Computed values

| Crystal | Symmetry | Case | Theory | Remark | Highest phonon wavenumber at q = 0 (without LO–TO splitting) [cm^-1] | observed |
|---|---|---|---|---|---|---|
| NaCu2VSe4 | P-42m, #111 | at the lattice parameters of AgCu2VSe4 | DFT-r2SCAN | without LO-TO splitting | 365 | - |
| wurtzite CdO | - | - | DFT (LDA) | without LO-TO splitting | 445 | CdO (rocksalt, Fm-3m): highest zone-centre phonon = 262 cm⁻¹ (infrared measurements) |
| CsCdSbCl6 | P312, #149 | - | PET-OMat-S (machine-learned potential) | without LO-TO splitting | 239 | - |
| SrGa2P2 | R-3m, #166 | - | DFT-HSE06 | without LO-TO splitting | 320 | - |
| LaY2LuO6 | P3m1, #156 | (0001) in-plane biaxial strain of -0.5% | DFT-r2SCAN | without LO-TO splitting | 553 | - |
| SnSe | Fmm2, #42 | under an applied pressure of 2 GPa | rVV10 | without LO-TO splitting | 158 | - |
| Mn2RuC6As6 | P-31m | - | DFT-PBEsol | without LO-TO splitting | 1074 | - |
| LiCu2SbS4 | I-4 | - | SOGGA11 | without LO-TO splitting | 432 | - |
| ZrNb5 | Cmmm, #65 | under an applied pressure of 7.5 GPa | DFT-PBEsol | without LO-TO splitting | 225 | - |
| In2Ga2P3Bi | R3m, #160 | - | DFT-r2SCAN | without LO-TO splitting | 352 | - |
| AlSiTe3 | C2/m, #12 | (001) in-plane biaxial strain of +1.5% | DFT (LDA) | without LO-TO splitting | 498 | - |
| Nb5Ag | Cmmm, #65 | uniaxial strain ε = +3% along [100] | DFT-HSE06 | without LO-TO splitting | 243 | - |
| Ca4Zr3PbO12 | Im-3m | - | MACE-MPA-0 (machine-learned potential) | without LO-TO splitting | 804 | - |
| Cu2Pt3 | P-3m1, #164 | - | MACE-MPA-0 (machine-learned potential) | without LO-TO splitting | 220 | - |
| hexagonal ZnS | - | shear strain of +4.5% between the [1-100] and [0001] directions | PET-OMat-S+D3(BJ) (machine-learned potential) | without LO-TO splitting | 342 | unstrained ZnS (F-43m): highest zone-centre phonon = 277.5 cm⁻¹ (16 K, Raman scattering) |
| Hg3Zn5S5Se3 | P3m1, #156 | +2.4% biaxial strain parallel to (0001), zero out-of-plane strain | DFT-r2SCAN | without LO-TO splitting | 318 | - |